DFT results

Compound; Space group; Theory; Atomic volume [Å³ per atom]; experiment
Ni₃Pt; P6̄m2; EAM (force field); 11.7; -
CoNiPd₂; Pmm2; PBE; 13.3; -
rock-salt tin(II) sulfide; Fm3̄m; PET-OMAD-S (machine-learned potential); 23.6; volume = 24.39 Å³/atom (diffraction)
CdNiO₄; Imma; PET-OMAD-S (machine-learned potential); 14.5; -